Task: estimate the RPBE result for a two-dimensional crystal of iron diiodide.
Answer: electron work function 4.80 eV

Task: estimate the PBE+D3(BJ) result for CuP₂BiSe₆ (#163) (+1.5% [112̄0] uniaxial strain).
Answer: volume 23.9 Å3/atom
When unstrained CuP2BiSe6 (P-31c) is measured, the volume is 24.57 Å³/atom (293 K, diffraction).

Q: What does PBE give for Fe₂Si₅ (iron silicide) (#123) ((001)-plane biaxial strain: +3%)?
A: The mean density of states in a window of roughly ±0.4 eV centred on E_F is 0.476 states/eV per atom, the strain energy E_s is 23.48 meV per atom and the mean biaxial stress (tension positive) is 8.964 GPa.

Task: estimate the PBE0@PBE result for ordered Cd₀.₂₅Zn₀.₇₅S₀.₅Te₀.₅ (#35) (+1.5% strain along the [001] axis, no transverse cell relaxation).
Answer: computed VBM–CBM gap 2.16 eV

Q: What does PBEsol give for MnCoPtNi5 (Immm)?
A: The ρ is 11.04 g/cc, the average distance from each atom to its closest neighbor is 2.471 Å, the lattice constant a is 7.097 Å, the lattice parameter b is 7.145 Å, the unit cell dimension c is 7.148 Å and the mean distance d_avg of the 12 nearest atoms from the Co site is 2.509 Å.

Q: What does rev-vdW-DF2 give for TaSn₂ReS₈ (tantalum tin rhenium sulfide) (#10)?
A: The volume is 21.7 Å3/atom.

Q: What does PBE give for Ba₃Zr₂HfO₉ (barium zirconium hafnium oxide) (#164) (remark: doubtful)?
A: The hole effective mass m_h* harmonically averaged over directions is 1.269 m_0.

Task: estimate the r²SCAN result for 4H-SiC (P63mc) (started as P63mc).
Answer: volume 10.3 Å3/atom
In experiments on SiC (R3m), the volume is 10.36 Å³/atom (diffraction).

Q: What does PBEsol give for PtHgO₂ (platinum mercury oxide) (#14)?
A: The d_min(O–first shell) is 1.993 Å and the maximum first-shell bond length around oxygen is 2.144 Å.

Task: estimate the r²SCAN0 result for Na2NiO2 (I4/mmm).
Answer: net magnetization 0.40 Bohr magnetons per atom

Task: estimate the PBEsol result for zinc monoxide (constrained to the MgO lattice).
Answer: average distance from each atom to its closest neighbor 1.977 Å and mean distance d_avg of the 4 nearest atoms from the Zn site 1.979 Å

Q: What does PBE give for Li₂NbBiO₆ (lithium niobium bismuth oxide) (#146)?
A: The electron effective mass m* is 0.66 m_0.

Q: What does PBEsol give for defect chalcopyrite zinc indium selenide ((001)-plane biaxial strain: +2%)?
A: The strain energy E_s is 3.133 meV per atom and the mean biaxial stress (tension positive) is 0.917 GPa.

Task: estimate the PBE result for Cs2TaCl6 (Fm-3m).
Answer: mean density of states in a window of roughly ±0.2 eV centred on E_F 1.006 states/eV per atom, shear modulus (VRH average) 4.56 GPa, modulus of elasticity (Hill average) 11.74 GPa, second-order elastic constant C11 13.95 GPa, second-order elastic constant C12 6.85 GPa and second-order elastic constant C44 5.38 GPa

Q: What does PBE0 give for ZnTe (F-43m) (-4.5% uniaxial strain along [110])?
A: The computed VBM–CBM gap is 2.44 eV.
In the lab, unstrained ZnTe (cubic, F-43m) shows a band gap of 2.26 eV (300 K).

Task: estimate the r²SCAN result for AuGaAl2Sb4 (Cm).
Answer: mean distance d_avg of the 4 nearest atoms from the Au site 2.676 Å

Task: estimate the r²SCAN result for MgSnSiO5 (Amm2) (+1.6% uniaxial strain along [001]).
Answer: electron effective mass m* 0.38 m_0

Task: estimate the PBE result for InNa7O4 (P2/m).
Answer: volume 21.9 Å3/atom

Task: estimate the PBE result for Al₃As₃N₈ (#6).
Answer: ρ 4.098 g/cc, average distance from each atom to its closest neighbor 1.827 Å, lattice constant a 7.822 Å, lattice parameter b 3.085 Å, unit cell dimension c 7.859 Å and β angle of the conventional unit cell 116.8 degrees

Task: estimate the PBE+D3 result for montroydite (mercury monoxide) (#62) (remark: doubtful).
Answer: electron effective mass m* 1.26 m_0

Task: estimate the revTPSS result for ordered WS₀.₇₅Se₁.₂₅ (#156) ((0001)-plane biaxial strain: +2%).
Answer: electron effective mass m* 0.41 m_0

Task: estimate the MACE-MPA-0 (machine-learned potential) result for NbMoCN (#156).
Answer: shear modulus (VRH average) 127.7 GPa, modulus of elasticity (Hill average) 339.4 GPa, second-order elastic constant C11 486.8 GPa, second-order elastic constant C12 229.6 GPa, second-order elastic constant C13 242.7 GPa and second-order elastic constant C33 582.6 GPa

Q: What does MS2 give for a two-dimensional crystal of WNBr?
A: The mean density of states in a window of roughly ±0.2 eV centred on E_F is 0.541 states/eV per atom.

Task: estimate the LDA result for CdSnBr₄ (cadmium tin bromide) (#12).
Answer: hole effective mass m_h* harmonically averaged over directions 1.030 m_0, shear modulus (VRH average) 9.71 GPa and modulus of elasticity (Hill average) 25.45 GPa